GeSb2Te4 (GST-124) (R-3m, #166), +2% uniaxial strain parallel to [1-100] / DFT (PBEsol) / cell volume per atom: 29.0 A^3/atom
BBe2F2LiO3 (R32, #155) / DFT (PBEsol) (remark: doubtful) / cell volume per atom: 9.3 A^3/atom
Sn2SiGe3 (Cm), +1.5% uniaxial strain along [010] / GFN1-xTB (tight binding) / cell volume per atom: 26.4 A^3/atom
CSiTaW (R3m, #160) / DFT (PBEsol) / cell volume per atom: 13.3 A^3/atom
Al2LuO6Y (I-42m, #121) / AM05 / cell volume per atom: 9.8 A^3/atom
BiCo2LiO4 (P4/nmm, #129) / PBE+U / cell volume per atom: 13.4 A^3/atom
Au2Eu2Pb (P4/mbm, #127) / PBE+U / cell volume per atom: 28.3 A^3/atom
AlTa (Cmmm, #65) / DFT (PBE) / cell volume per atom: 16.8 A^3/atom
AlN (aluminium nitride), (0001) biaxial strain, ε = +0.75% / MEAM (force field) / cell volume per atom: 10.5 A^3/atom [observed: unstrained AlN (P63mc): volume 10.43 Å³/atom (diffraction)]
ordered Mg0.5Zn0.5O (P3m1, #156) / DFT (PBEsol) / cell volume per atom: 11.9 A^3/atom
CoFe6 (C2/m, #12), (001) biaxial strain, ε = +1.6% / PET-OMat-S (machine-learned potential) / cell volume per atom: 11.8 A^3/atom
TiFe6Si6 (P6/mmm) / DFT (PBE) / cell volume per atom: 12.1 A^3/atom
PtSi4Ti3 (Pm, #6) / DFT (PBEsol) / cell volume per atom: 14.5 A^3/atom
Fe2Ni4PdPt (Pmmm, #47), (001) biaxial strain, ε = +2% / PET-OMat-S (machine-learned potential) / cell volume per atom: 12.5 A^3/atom
CO2 (carbon dioxide) (C2/c, #15) / DFT (r2SCAN) / cell volume per atom: 6.9 A^3/atom [observed: CO2 (Pa-3): volume 14.82 Å³/atom (150 K, diffraction)]
ordered Sn0.5Si0.5O2 (Pc, #7), (001) biaxial strain, ε = +1% / DFT (LDA) / cell volume per atom: 15.5 A^3/atom